{"compound": "Ti2Si", "space_group": "P63/mmc", "method": "r2SCAN", "unit cell dimension a [Å]": 4.424, "unit-cell parameter c [Å]": 5.295, "ρ [g/cm3]": 4.581, "nearest-neighbor distance averaged over all atoms [Å]": 2.585, "minimum distance between any two atoms [Å]": 2.554}
{"compound": "V3Rh5", "space_group": "Amm2", "system": "neutral Rh vacancy (site 3 of 3), 32-atom cell, Rh-rich", "method": "HSE06", "remark": "doubtful: it includes the strain energy of another functional's geometry", "defect formation enthalpy ΔHf [eV]": 3.07}
{"compound": "AgPt3", "space_group": "#12", "system": "neutral Pt on the Ag site (Pt_Ag), 36 atoms per supercell", "method": "r²SCAN+D3(BJ)", "near-Fermi-level density of states (DOS, window half-width ≈ 0.4 eV) [states/eV per atom]": 1.040}
{"compound": "Ag2Cr2MnS6", "space_group": "#12", "method": "PET-OMat-S (machine-learned potential)", "lowest Γ-point phonon frequency excluding acoustic modes (imaginary reported as negative) [cm⁻¹]": 42.71}
{"compound": "Ag8CuSn2", "space_group": "C2/m", "method": "r2SCAN", "ρ [g/cm3]": 9.861, "nearest-neighbor distance averaged over all atoms [Å]": 2.872, "unit cell dimension a [Å]": 14.84, "b [Å]": 4.162, "unit-cell parameter c [Å]": 6.624, "angle β between the conventional lattice vectors a and c [°]": 106.6}
{"compound": "AuPt3Si4Sr2", "space_group": "#115", "system": "neutral Au-site vacancy (V_Au), 40-atom supercell, referenced to the pure elements", "method": "HSE06", "remark": "doubtful: it includes the strain energy of another functional's geometry", "defect formation enthalpy ΔHf [eV]": 1.14}
{"compound": "Ni2Ti", "space_group": "#194", "system": "(10-10) face, t_film = 12.2 Å", "method": "LDA", "near-Fermi-level density of states (DOS, window half-width ≈ 0.2 eV) [states/eV per atom]": 1.391}
{"compound": "BaScAuS3", "space_group": "P21/m", "system": "(010) surface, 3.9 Å film", "method": "PBEsol", "calculated electronic band gap [eV]": 2.58}
{"compound": "BaPb4Se5", "space_group": "Immm", "system": "(010) surface, 9.3 Å film", "method": "HSE06", "calculated electronic band gap [eV]": 1.68}
{"compound": "Al3HfPd4", "space_group": "#166", "system": "(11-20) face, t_film = 4.4 Å", "method": "HSE06", "remark": "doubtful: it includes the strain energy of another functional's geometry", "surface formation energy [J/m^2]": 1.37}
{"compound": "AgCsPSe3", "space_group": "#14", "system": "neutral Se-site vacancy (V_Se) (site 3 of 3), 24 atoms per supercell", "method": "N12-SX", "calculated widest DOS gap near the Fermi level EF [eV]": 2.744, "calculated gap between the highest occupied and lowest unoccupied levels [eV]": 2.744, "lab value": "undoped AgCsPSe3 (P21/c): band gap 2.55 eV (powder, 295 K, diffuse reflectance)"}
{"compound": "SSn", "space_group": "#129", "system": "(001) face, t_film = 11.8 Å", "method": "r²SCAN-L", "electron affinity χ [eV]": 3.32, "lab value": "SSn (Pnma): electron affinity 3.65 eV (single crystal, 300 K, XPS and IPES)"}
{"compound": "AlCuFe", "space_group": "#129", "method": "PBEsol", "lowest Γ-point phonon frequency excluding acoustic modes (imaginary reported as negative) [cm⁻¹]": 135.0}
{"compound": "Co5GaMn6", "space_group": "#65", "method": "PET-OMat-S (machine-learned potential)", "cell volume per atom [A^3/atom]": 12.1}
{"compound": "C2Ge2Si3Sn", "space_group": "#156", "system": "neutral Sn-site vacancy (V_Sn) (site 2 of 2), 48-atom supercell, referenced to the pure elements", "method": "LDA", "remark": "doubtful: it includes the strain energy of another functional's geometry", "defect formation enthalpy ΔHf [eV]": 0.72}
{"compound": "L12 Rh3Ta", "system": "Sb-on-Rh substitution (Sb_Rh), 1/24 substitution", "method": "PBEsol", "ΔE_sub [eV]": 0.59}
{"compound": "PbSe2Sn", "space_group": "#10", "system": "P-on-Se substitution (P_Se) (site 4 of 4), 1/16 substitution", "method": "PBEsol", "remark": "doubtful", "ΔE_sub [eV]": 1.16}
{"compound": "As5PSc6", "space_group": "#12", "system": "(010) face, t_film = 5.7 Å", "method": "r2SCAN", "surface formation energy [J/m^2]": 1.54}
{"compound": "Na4O5U", "space_group": "#87", "system": "(001) face, t_film = 6.9 Å", "method": "HISS+SOC", "calculated Eg^dir [eV]": 4.067}
{"compound": "Mg2ZnSi", "space_group": "Amm2", "system": "(010) surface, 5.8 Å film", "method": "HSE06", "calculated electronic band gap [eV]": 0.00}
{"compound": "BaTe4U", "space_group": "#12", "method": "PBEsol", "minimum distance between any two atoms [Å]": 2.816}
{"compound": "C2MoTaV", "space_group": "#160", "method": "MACE-MPA-0 (machine-learned potential)", "formation energy per atom [eV per atom]": -0.43}
{"compound": "CoSb2Sm", "space_group": "#129", "method": "vdW-DF2", "magnetization M [Bohr magnetons per atom]": 1.58}
{"compound": "Bi2Sb2Se3Te3", "space_group": "#12", "system": "neutral F in an interstitial position (F_i), 30-atom supercell, referenced to the pure elements", "method": "SevenNet-l3i5 (machine-learned potential)", "remark": "doubtful: it includes the strain energy of another functional's geometry", "defect formation enthalpy ΔHf [eV]": -2.12}
{"compound": "AgAs4Cu3La2", "space_group": "#115", "method": "EV93", "near-Fermi-level density of states (DOS, window half-width ≈ 0.4 eV) [states/eV per atom]": 0.219}
{"compound": "Al2AsGa2P3", "space_group": "#156", "system": "(11-20) face, t_film = 9.7 Å", "method": "r²SCAN+D4", "calculated Eg^dir [eV]": 2.051}
{"compound": "Hg2S6SeZn5", "space_group": "#1", "method": "PBEsol+D3(BJ)", "calculated widest DOS gap near the Fermi level EF [eV]": 0.713, "calculated gap between the highest occupied and lowest unoccupied levels [eV]": 0.713}
{"compound": "Fe8TiY3", "space_group": "#8", "system": "Al-on-Fe substitution (Al_Fe) (site 2 of 4), 1/24 substitution", "method": "r2SCAN", "remark": "doubtful", "ΔE_sub [eV]": -0.48}
{"compound": "BiO4P", "space_group": "#63", "system": "Se-on-O substitution (Se_O) (site 2 of 2), 12.5% Se doping", "method": "HSE06", "calculated widest DOS gap near the Fermi level EF [eV]": 3.829, "calculated gap between the highest occupied and lowest unoccupied levels [eV]": 3.829, "lab value": "undoped BiO4P (phase not stated): band gap 4.2 eV (approximate value)"}
{"compound": "Tm", "system": "(001) film, about 8 Å thick, with Y for the outermost Tm", "method": "PBEsol+U", "largest local magnetic moment (spin contribution) [μB]": 1.091}
{"compound": "Co2Ge2PdPt", "space_group": "#99", "system": "Ga-on-Ge substitution (Ga_Ge) (next to 4 Co, 1 Pd and 4 Pt), 1/8 substitution", "method": "r2SCAN", "near-Fermi-level density of states (DOS, window half-width ≈ 0.4 eV) [states/eV per atom]": 0.498, "spin polarization ratio near the Fermi energy [%]": -60.95, "total spin moment ms of the cell [μB]": 8.207, "largest local magnetic moment (spin contribution) [μB]": 1.430}
{"compound": "Cd2HgS3", "space_group": "#36", "system": "(010) face, t_film = 3.6 Å", "method": "r2SCAN", "calculated electronic band gap [eV]": 1.94}